DFT results

monoclinic ordered Ge0.5Si0.5S2 [P21/c] was studied in HSE06, where its computed energy gap equals 3.69 eV.

When Ca2Sb2O7 (Imma) is measured, the bulk modulus is 154.6 GPa (295 K, high-pressure X-ray diffraction to 9.23 GPa). Within r2SCAN, weberite-type calcium pyroantimonate is found to have a bulk modulus K of 156 GPa.

Within a fit to the RPA's screening (on r²SCAN's bands), trigonal GaGeO3 [P-31m] is found to have an inverse screening length μ of 1.37 Å⁻¹.

Experimentally, LaCrO3 (R-3c) has a volume of 11.79 Å³/atom (diffraction). LaCrO3 [R-3c] was studied in r²SCAN+U, where its cell volume per atom equals 11.8 Å³ per atom.

Within PBEsol, the (10-12) surface of NiAs-type scandium monotelluride is found to have a γ_surf of 0.80 J/m².

tetragonal V8N [P42/mnm] was studied in r2SCAN, where its computed energy gap equals 0.00 eV.

The (10-10) surface of hexagonal Hf3CaN4 [P63/mmc] was studied in r2SCAN, where its γ_surf equals 1.96 J/m².

The (110) surface of tetragonal SnZnK2Te4 [I-42m] was studied in r2SCAN (remark: may be polar), where its γ_surf equals 0.56 J/m².